formula & space group & case & functional & remark & result & measured \\
\hline
A15 AuTa3 & Pm-3n & +1.5% biaxial strain parallel to (001) & WC & - & electronic density of states near the Fermi level (within about 0.2 eV) 1.409 states/eV per atom & - \\
In2NP & P3m1 & - & optB88-vdW & - & electronic density of states near the Fermi level (within about 0.2 eV) 0.135 states/eV per atom & - \\
SnMnNa2Te4 & Cm & shear strain of +5.4% between the [010] and [100] directions & LDA & - & electronic density of states near the Fermi level (within about 0.2 eV) 0.427 states/eV per atom; DOS spin polarization near EF 38.37 %; largest atomic spin magnetic moment 3.508 μB & - \\
La3Si2 & P4/mbm & - & RPBE & - & electronic density of states near the Fermi level (within about 0.2 eV) 1.100 states/eV per atom & - \\
Ga2Sr & P6/mmm & - & PBEsol & - & electronic density of states near the Fermi level (within about 0.2 eV) 0.437 states/eV per atom; average Fermi velocity 5.632 10⁵ m/s & - \\
HfNbC2 & R-3m & on the lattice of TaNbC2 & LAK & - & electronic density of states near the Fermi level (within about 0.2 eV) 0.229 states/eV per atom & - \\
MoNbAs2 & Pmm2 & - & LDA & - & electronic density of states near the Fermi level (within about 0.2 eV) 0.428 states/eV per atom; average Fermi velocity 4.025 10⁵ m/s & - \\
HfZrN2 & P-6m2 & on the lattice of HfNbN2 & PBEsol & - & electronic density of states near the Fermi level (within about 0.2 eV) 0.284 states/eV per atom; average Fermi velocity 5.153 10⁵ m/s & - \\
SnPbBa2O6 & P4/mmm & -0.5% biaxial strain parallel to (001) & PBE & doubtful & electronic density of states near the Fermi level (within about 0.2 eV) 0.048 states/eV per atom & - \\
Ta2LiAgS6 & Cmmm & at p = 6 GPa & r2SCAN & - & electronic density of states near the Fermi level (within about 0.2 eV) 0.146 states/eV per atom & - \\
Al2CuAg & P4mm & - & r2SCAN & - & electronic density of states near the Fermi level (within about 0.2 eV) 0.345 states/eV per atom & - \\
BiInCs2Cl6 & P4/mmm & shear strain of +4.5% between the [110] and [001] directions & LDA & doubtful & electronic density of states near the Fermi level (within about 0.2 eV) 0.161 states/eV per atom & - \\
NbRuO4 & Cmmm & - & TPSS & - & electronic density of states near the Fermi level (within about 0.2 eV) 0.638 states/eV per atom & - \\
MoReTe4 & P-6m2 & at 8 GPa & LDA & - & electronic density of states near the Fermi level (within about 0.2 eV) 0.552 states/eV per atom & - \\
In3HfN4 & Pm-3m & - & PBE & - & electronic density of states near the Fermi level (within about 0.2 eV) 0.263 states/eV per atom & - \\
FeCoB2 & I-4m2 & - & LDA & - & electronic density of states near the Fermi level (within about 0.2 eV) 0.611 states/eV per atom; DOS spin polarization near EF -44.98 %; largest atomic spin magnetic moment 1.475 μB & - \\
Mo3W4Ta & Cmmm & +2% uniaxial deformation along [010] & PBEsol & - & electronic density of states near the Fermi level (within about 0.2 eV) 0.466 states/eV per atom; E_strain 6.656 meV/atom; tension-positive uniaxial stress 6.867 GPa & - \\
CrB & Cmcm & -1.6% biaxial strain parallel to (001) & PBEsol & - & electronic density of states near the Fermi level (within about 0.2 eV) 0.648 states/eV per atom; average Fermi velocity 3.494 10⁵ m/s; E_strain 9.313 meV/atom; mean biaxial stress (tension positive) -11.63 GPa & - \\
Ti4O5 & I4/m & - & WC & - & electronic density of states near the Fermi level (within about 0.2 eV) 0.444 states/eV per atom & - \\
InP & P-6m2 & - & PBE & - & electronic density of states near the Fermi level (within about 0.2 eV) 0.494 states/eV per atom; average Fermi velocity 8.392 10⁵ m/s; G_Hill 21.61 GPa; E_VRH 58.31 GPa; energy difference ΔE with respect to the R-3m phase 306.9 meV/atom & InP (F-43m): shear modulus 34 GPa, Young's modulus 95 GPa (polycrystal) \\
PtNiCo2 & I4/mmm & - & rSCAN & - & electronic density of states near the Fermi level (within about 0.2 eV) 0.774 states/eV per atom; average Fermi velocity 4.106 10⁵ m/s; DOS spin polarization near EF -63.52 %; largest atomic spin magnetic moment 2.054 μB & - \\
B2 InSb & - & - & r2SCAN & - & electronic density of states near the Fermi level (within about 0.2 eV) 0.562 states/eV per atom & - \\
MnTe & P63/mmc & -1.5% biaxial strain parallel to (0001) & PBE & doubtful: the result may owe much to the strain of another method's geometry & electronic density of states near the Fermi level (within about 0.2 eV) 0.370 states/eV per atom; average Fermi velocity 3.083 10⁵ m/s; largest atomic spin magnetic moment 3.676 μB & MnTe (P63/mmc): ordered moment 4.62 μB (for Mn, at 2 K, by neutron diffraction, on a single crystal) \\
RuCoAl2 & P4/mmm & on the lattice of RuRhAl2 & r2SCAN+rVV10 & - & electronic density of states near the Fermi level (within about 0.2 eV) 0.535 states/eV per atom; average Fermi velocity 4.271 10⁵ m/s; DOS spin polarization near EF -35.07 %; largest atomic spin magnetic moment 0.535 μB & - \\